Computed values

Calculations on IrPtSi (F-43m, cubic) with r2SCAN meta-GGA yield a cell parameter a of 5.637 angstrom, a mass per unit volume of 15.40 g/cm3, an avg. NN distance rNN of 2.441 angstrom and a shortest nearest-neighbor distance of 2.441 angstrom.
Calculations on SeTi3 (I-4, tetragonal) with r2SCAN meta-GGA yield a cell parameter a of 10.17 angstrom, a cell length c of 5.024 angstrom, a mass per unit volume of 5.692 g/cm3, an avg. NN distance rNN of 2.569 angstrom and a shortest nearest-neighbor distance of 2.556 angstrom.
Calculations on substitutional Ni (NiRh) in metallic rhodium (Fm-3m, cubic) (1 in 27) with r2SCAN meta-GGA yield a cell parameter a of 3.791 angstrom, an average distance from the dopant site to its 12 nearest neighbors of 2.670 angstrom and a volumetric strain based on volume per atom of -0.703 %.
With r2SCAN meta-GGA, we obtain for Br substituting for O (Br_O) in rutile vanadium(IV) oxide (P4_2/mnm, tetragonal) (1 in 16) a cell parameter a of 4.801 angstrom, a cell length c of 2.882 angstrom, an average distance from the dopant site to its 3 nearest neighbors of 2.497 angstrom and a volumetric strain based on volume per atom of 12.64 %.
Calculations on a (11-20)-oriented film of PdSbSr (about 9 Å thick (on the ordered crystal's own axes)) with GGA-PBEsol yield a cell parameter a of 4.416 angstrom, a length of lattice vector b of 7.847 angstrom, an avg. NN distance rNN of 2.786 angstrom and a geometric thickness (center to center of the outermost atoms) of 7.254 angstrom.
With r2SCAN meta-GGA, we obtain for Si substituting for Al (13-fold site) in Ti2RuNi2Al5 (P4/mmm) (1 in 20) a cell parameter a of 2.902 angstrom, a cell length c of 16.40 angstrom, an average distance from the dopant site to its 13 nearest neighbors of 2.698 angstrom and a volumetric strain based on volume per atom of -0.494 %.
With r2SCAN meta-GGA, we obtain for Hg substituting for Al (HgAl) (site 5 of 5) in Al9Ni2 (P2_1/c, monoclinic) (1 in 36) a cell parameter a of 6.176 angstrom, a length of lattice vector b of 6.269 angstrom, a cell length c of 8.586 angstrom, an average distance from the dopant site to its 2 nearest neighbors of 2.651 angstrom and a volumetric strain based on volume per atom of 1.067 %.
With r2SCAN meta-GGA, we obtain for Ca substituting for Ba (CaBa) (9-fold site) in Ba3O9Pt2Sr (P-3m1, trigonal) (1 in 6) a cell parameter a of 5.867 angstrom, a cell length c of 7.494 angstrom, an average distance from the dopant site to its 9 nearest neighbors of 2.782 angstrom and a volumetric strain based on volume per atom of -0.247 %.
With r2SCAN+D3(BJ), we obtain for NbS3SeSn (Pm, monoclinic) a cell parameter a of 5.869 angstrom, a length of lattice vector b of 3.566 angstrom, a cell length c of 6.550 angstrom, a mass per unit volume of 4.686 g/cm3, an avg. NN distance rNN of 2.495 angstrom and an average distance between each S atom and its closest neighbour of 2.458 angstrom.
With r2SCAN meta-GGA, we obtain for Mg6PSe5 (R3m, rhombohedral) (far pair) a cell parameter a of 8.350 angstrom, a cell length c of 31.23 angstrom and a shortest P–P distance of 5.928 angstrom.
Calculations on Au substituting for Nb in Nb3In (Pm-3n) (1 in 24) with r2SCAN meta-GGA yield a cell parameter a of 5.304 angstrom, an average distance from the dopant site to its 14 nearest neighbors of 3.107 angstrom and a volumetric strain based on volume per atom of -0.134 %.
With r2SCAN meta-GGA, we obtain for NiY2Zn (P4/mmm, tetragonal) a cell parameter a of 3.454 angstrom, a cell length c of 6.975 angstrom, a mass per unit volume of 6.024 g/cm3, an avg. NN distance rNN of 2.973 angstrom and a shortest nearest-neighbor distance of 2.945 angstrom.
Calculations on Ga substituting for Pd in TaPd (P4/nmm) (1 in 16) with r2SCAN meta-GGA yield a cell parameter a of 3.291 angstrom, a cell length c of 6.055 angstrom, an average distance from the dopant site to its 14 nearest neighbors of 2.932 angstrom and a volumetric strain based on volume per atom of 0.020 %.
With HSE06 hybrid DFT, we obtain for Br substituting for F (BrF) (2-fold site) in F5SrY (C2/c, monoclinic) (1 in 20) a cell parameter a of 4.612 angstrom, a length of lattice vector b of 15.72 angstrom, a cell length c of 5.849 angstrom, an average distance from the dopant site to its 2 nearest neighbors of 2.812 angstrom and a volumetric strain based on volume per atom of 8.966 %.
With r2SCAN meta-GGA, we obtain for Y substituting for Zr (YZr) in C4SiTa2Zr (P3m1, trigonal) (1 in 4) a cell parameter a of 3.369 angstrom, a cell length c of 11.21 angstrom, an average distance from the dopant site to its 4 nearest neighbors of 2.308 angstrom and a volumetric strain based on volume per atom of 1.005 %.
With r2SCAN meta-GGA, we obtain for Sc substituting for Ta (ScTa) in Mo2TaTi (P4/mmm, tetragonal) (1 in 8) a cell parameter a of 4.517 angstrom, a cell length c of 3.192 angstrom, an average distance from the dopant site to its 8 nearest neighbors of 2.814 angstrom and a volumetric strain based on volume per atom of 0.531 %.
Calculations on W substituting for Ti (WTi) in PdSnTi6 (Pm-3, cubic) (1 in 24) with r2SCAN meta-GGA yield a cell parameter a of 5.123 angstrom, an average distance from the dopant site to its 14 nearest neighbors of 2.954 angstrom and a volumetric strain based on volume per atom of -0.468 %.
Calculations on Fe substituting for Mn (FeMn) in CoIr2Mn (P4/mmm, tetragonal) (1 in 8) with r2SCAN meta-GGA (remark: doubtful: the cells may be in different spin or electronic states, so their differences needn't come from the stated change) yield a cell parameter a of 3.830 angstrom, a cell length c of 3.571 angstrom, an average distance from the dopant site to its 12 nearest neighbors of 2.648 angstrom and a volumetric strain based on volume per atom of -1.530 %.
Calculations on W substituting for Cr (WCr) in hexagonal chromium heminitride (1 in 18) with r2SCAN meta-GGA yield a cell parameter a of 4.761 angstrom, a cell length c of 4.416 angstrom, an average distance from the dopant site to its 3 nearest neighbors of 2.024 angstrom and a volumetric strain based on volume per atom of 1.826 %.
Calculations on Hf substituting for Zr (HfZr) in zirconium tungstate (Pmn2_1, orthorhombic) (1 in 4) with r2SCAN meta-GGA yield a cell parameter a of 5.924 angstrom, a length of lattice vector b of 7.295 angstrom, a cell length c of 9.191 angstrom, an average distance from the dopant site to its 6 nearest neighbors of 2.066 angstrom and a volumetric strain based on volume per atom of -0.300 %.
With r2SCAN meta-GGA, we obtain for AuGaSnZr (Pmmm, orthorhombic) a cell parameter a of 4.054 angstrom, a length of lattice vector b of 4.238 angstrom and a cell length c of 4.490 angstrom.
With r2SCAN meta-GGA, we obtain for P substituting for S (PS) (site 1 of 3) in SSeZn2 (Pmm2, orthorhombic) (1 in 6) a cell parameter a of 3.893 angstrom, a length of lattice vector b of 3.891 angstrom, a cell length c of 16.72 angstrom, an average distance from the dopant site to its 4 nearest neighbors of 2.315 angstrom and a volumetric strain based on volume per atom of 0.132 %.
Calculations on Cl substituting for S (2-fold site) in RbFeS2 (C2/m) (1 in 20) with GGA-PBEsol yield a cell parameter a of 8.494 angstrom, a length of lattice vector b of 11.44 angstrom, a cell length c of 5.158 angstrom, an average distance from the dopant site to its 2 nearest neighbors of 2.289 angstrom and a volumetric strain based on volume per atom of 0.725 %.
With r2SCAN meta-GGA, we obtain for wurtzite GaP (P63mc) a cell parameter a of 3.843 angstrom and a cell length c of 6.334 angstrom. Experimentally, GaP (P63mc) has a = 3.839, c = 6.34 Å (nanostructure, powder X-ray diffraction).